At the DFT-r2SCAN level, S incorporated on the O sublattice (S_{O}) in strontium copper oxide SrCu2O2 (I41/amd, No. 141) (substituted fraction x = 1/20) shows a calculated widest gap in the density of states around EF of 2.005 eV and a calculated HOMO-LUMO gap of 2.005 eV. As measured, undoped SrCu2O2 (I41/amd) has a band gap of 3.34 eV (polycrystal, spectroscopic ellipsometry).